tantalum(IV) sulfide (space group R-3m, No. 166), nanosheet, 4 layers thick
functional: PBE+D3(BJ)
WF: 5.07 eV
expt.: TaS2 (P63/mmc): work function 5.6 eV